Computed values

With r2SCAN meta-GGA, we obtain for rhombohedral MgTiO$_{3}$ (magnesium titanate) (R$\bar{3}$, No. 148) (on the lattice of MgSiO3) a bulk modulus of 337 GPa. Experiment gives MgTiO3 (R-3) a bulk modulus of 161 GPa (single crystal, high-pressure single-crystal X-ray diffraction). With MACE-MPA-0 (machine-learned potential), we obtain for tetragonal HfTiO$_{4}$ (hafnium titanate) (I$\bar{4}$m2, No. 119) (-1.6% biaxial strain in the (001) plane) an energy relative to the unstrained cell of 5.679 meV/atom and a mean in-plane stress, positive in tension of -4.379 GPa. With MACE-MPA-0 (machine-learned potential), we obtain for rhombohedral Hg$_{5}$STe$_{4}$ (R3m, No. 160) a lowest optical phonon at the zone centre (negative if imaginary) of 17.01 cm⁻¹. Calculations on tetragonal Re$_{3}$Ir (I4/mmm, No. 139) with GGA-PBEsol yield a density of states within about 0.2 eV of the Fermi level of 0.739 states/eV per atom and a mean Fermi velocity of 5.745 10⁵ m/s. With GGA-PBE, we obtain for monoclinic SnSiSe$_{4}$ (C2, No. 5) (-4.5% biaxial strain in the (010) plane) an energy relative to the unstrained cell of 10.16 meV/atom and a mean in-plane stress, positive in tension of -1.111 GPa. Calculations on orthorhombic Ba$_{3}$HfTi$_{2}$O$_{9}$ (Amm2, No. 38) (-2.4% uniaxial strain along [001]) with r2SCAN meta-GGA yield an energy relative to the unstrained cell of 5.651 meV/atom and a uniaxial stress, positive in tension of -5.385 GPa. Calculations on trigonal PbMg$_{5}$SeTe$_{5}$ (P3m1, No. 156) with MACE-MPA-0 (machine-learned potential) yield a formation energy of -0.8 eV per atom. With MACE-MPA-0 (machine-learned potential), we obtain for trigonal Hf$_{4}$W$_{2}$BN (P$\bar{3}$m1, No. 164) a volume of 16 Å³ per atom. With GGA-PBE, we obtain for hexagonal Li$_{6}$PBi (P$\bar{6}$m2, No. 187) (+0.75% biaxial strain in the (0001) plane) an energy relative to the unstrained cell of 0.551 meV/atom and a mean in-plane stress, positive in tension of 0.684 GPa. With vdW-DF-C09, we obtain for tetragonal RuNi$_{2}$Cu$_{2}$ (I4/mmm, No. 139) (remark: doubtful: it includes the strain energy of another functional's geometry) a formation energy of 0.2 eV per atom. Calculations on Ni (Fm-3m) with GGA-PBE yield an elastic constant C12 of 160.7 GPa, an elastic constant C44 of 133.0 GPa, a largest spin moment on one atom of 0.659 μB, a Poisson's ratio (Hill average) of 0.292, a longitudinal speed of sound in a polycrystal of 6.066 km/s and a transverse speed of sound in a polycrystal of 3.285 km/s. Experiment gives it a C12 of 150 GPa (fcc, single crystal, 300 K), a C44 of 124.2 GPa (single crystal, 300 K), an ordered moment of 0.6 μB (for Ni, reduced to saturation at 0 K), a Poisson's ratio of 0.3 (fcc, 298 K), a longitudinal speed of sound of 6040 m/s (298 K) and a transverse speed of sound of 3 km/s (isotropic). With r2SCAN meta-GGA, we obtain for hexagonal WMoN$_{2}$ (P6$_{3}$/mmc, No. 194) (+1.5% uniaxial strain along [0001], other dimensions held) a density of states within about 0.2 eV of the Fermi level of 0.350 states/eV per atom. Calculations on hexagonal CdAg (P$\bar{6}$m2, No. 187) with DFT-LDA yield a volume of 17 Å³ per atom. Experiment gives CdAg (Pm-3m) a volume of 18.46 Å³/atom (diffraction). Calculations on hexagonal MgNi$_{2}$Si (P6$_{3}$/mmc, No. 194) with GGA-PBEsol yield a formation energy of -0.5 eV per atom. With r²SCAN+D3(BJ), we obtain for hexagonal AlB$_{3}$N$_{4}$ (P$\bar{6}$m2, No. 187) (at 6 GPa) a volume of 9 Å³ per atom. With revTPSS, we obtain for orthorhombic CsCu$_{2}$Br$_{3}$ (Cmcm, No. 63) (on the lattice of CsCu2Cl3) a hole mass (harmonic mean over directions) of 1.612 m_e.